We ran DFT-HSE06 on PrSF (P4/nmm) and found that its average volume per atom is 18.1 Å³ per atom. In the lab, it shows a volume of 18.06 Å³/atom (diffraction).